DFT results

According to PBEsol, a two-dimensional crystal of HfS2 (biaxial in-plane strain ε = -1.5%) (remark: without LO-TO splitting) has an ω_max(Γ) of 338 cm-1.
According to MACE-MPA-0 (machine-learned potential), a two-dimensional crystal of GeO4Sn2Zn (remark: without LO-TO splitting) has an ω_max(Γ) of 513 cm-1.
At the PBE level, Ba2SnNbO6 (P4/mmm) (remark: without LO-TO splitting) shows an ω_max(Γ) of 604 cm-1.
According to MACE-MPA-0+D3(BJ) (machine-learned potential), BiOS2Y (#129) (remark: without LO-TO splitting) has an ω_max(Γ) of 513 cm-1.
According to MACE-MPA-0 (machine-learned potential), Al2IrRh (#123) (constrained to the RhCoAl2 lattice) (remark: without LO-TO splitting) has an ω_max(Γ) of 462 cm-1.
At the PBE level, MgZnO2 (P-4m2) (-1.2% biaxial strain in the (100) plane) (remark: without LO-TO splitting) shows an ω_max(Γ) of 532 cm-1.
According to PBE, MgGeAs2 (Pna21) (remark: without LO-TO splitting) has an ω_max(Γ) of 281 cm-1.
At the LDA level, zincite (OZn) ([11-20], [0001] shear strain component = +4.5%) (remark: without LO-TO splitting) shows an ω_max(Γ) of 555 cm-1. Experiment gives OZn (P63mc) a highest zone-centre phonon of 552 cm⁻¹ (the silent B1 mode, at 10 K, by inelastic neutron scattering, on a single crystal).
According to PBEsol, Ba2O6SnZr (#123) (+3.6% biaxial strain parallel to (110)) (remark: without LO-TO splitting) has an ω_max(Γ) of 748 cm-1.
At the MEAM (force field) level, hcp Pd (#194) ([1-100], [0001] shear strain component = +2.25%) (remark: without LO-TO splitting) shows an ω_max(Γ) of 192 cm-1.
According to PBEsol, wurtzite AlN (P63mc) (on the lattice of GaN) (remark: without LO-TO splitting) has an ω_max(Γ) of 650 cm-1. In the lab, AlN (F-43m) shows a highest zone-centre phonon of 646 cm⁻¹ (film, infrared spectroscopic ellipsometry).
At the LDA level, O4SiZr (#65) (remark: without LO-TO splitting) shows an ω_max(Γ) of 851 cm-1. As measured, O4SiZr (zircon, tetragonal, I41/amd) has a highest zone-centre phonon of 1008 cm⁻¹ (Raman spectroscopy).
According to PET-OMat-S (machine-learned potential), Ba2LaO6Sb (#148) (-2% biaxial strain parallel to (0001)) (remark: without LO-TO splitting) has an ω_max(Γ) of 704 cm-1.
According to PET-OMat-S (machine-learned potential), MgAg2Sc (Fm-3m) (remark: without LO-TO splitting) has an ω_max(Γ) of 226 cm-1.
According to PET-MAD-S 1.6 (machine-learned potential), Be3La2Sb4 (#187) (remark: without LO-TO splitting) has an ω_max(Γ) of 557 cm-1.
At the LDA level, O3PbTa (#221) (remark: without LO-TO splitting) shows an ω_max(Γ) of 599 cm-1.
According to PET-OMat-S (machine-learned potential), AlIn4N3Sb2 (#160) (remark: without LO-TO splitting) has an ω_max(Γ) of 726 cm-1.
According to PBEsol, a two-dimensional crystal of AlCl3 (biaxial in-plane strain ε = +3%) (remark: without LO-TO splitting) has an ω_max(Γ) of 481 cm-1.
At the PBEsol level, Ruddlesden-Popper Ba2O4Zr (remark: without LO-TO splitting) shows an ω_max(Γ) of 531 cm-1.
At the LDA level, Al2AsP (#115) (uniaxially strained by +3% along [001]) (remark: without LO-TO splitting) shows an ω_max(Γ) of 412 cm-1.
According to PBE+D3(BJ), MoSSe (P63mc) (remark: without LO-TO splitting) has an ω_max(Γ) of 437 cm-1. When MoSSe (P3m1) is measured, the highest zone-centre phonon is 442 cm⁻¹ (film, 1 layer, 10 K, Raman).
At the Stillinger-Weber (force field) level, zinc-blende CdTe (F-43m) (+1.5% biaxial strain in the (001) plane) (remark: without LO-TO splitting) shows an ω_max(Γ) of 168 cm-1. Experiment gives unstrained CdTe (F-43m) a highest zone-centre phonon of 141 cm⁻¹ (Raman scattering).
At the PBEsol+U level, zinc-blende CdS (F-43m) (remark: without LO-TO splitting) shows an ω_max(Γ) of 232 cm-1. In experiments on CdS (F-43m), the highest zone-centre phonon is 246 cm⁻¹ (film, 4.1 nm, 100 K, in situ resonant Raman).
At the MACE-MPA-0 (machine-learned potential) level, Ge2Pb4SSe4Te (#38) (remark: without LO-TO splitting) shows an ω_max(Γ) of 222 cm-1.
At the PET-OMat-S (machine-learned potential) level, As2B3GaN2 (#38) (remark: without LO-TO splitting) shows an ω_max(Γ) of 807 cm-1.
According to PET-OMAD-S (machine-learned potential), Pb2GeS2Se (P3m1) (remark: without LO-TO splitting) has an ω_max(Γ) of 237 cm-1.
According to MACE-MPA-0 (machine-learned potential), MgAg4Cd2Sn (R-3m) (remark: without LO-TO splitting) has an ω_max(Γ) of 186 cm-1.
At the PET-OMAD-S+D3(BJ) (machine-learned potential) level, CaS4Sc2 (#227) (remark: without LO-TO splitting) shows an ω_max(Γ) of 359 cm-1.
At the r2SCAN level, half-Heusler HfPtSn (remark: without LO-TO splitting) shows an ω_max(Γ) of 173 cm-1.
At the SevenNet-0 (machine-learned potential) level, a sheet of MgCuCl4 (remark: without LO-TO splitting) shows an ω_max(Γ) of 268 cm-1.
According to MEAM (force field), Co4FeNi3 (#156) (remark: without LO-TO splitting) has an ω_max(Γ) of 302 cm-1.
At the MACE-MPA-0 (machine-learned potential) level, CaCoO2 (P4/mmm) (remark: without LO-TO splitting) shows an ω_max(Γ) of 437 cm-1.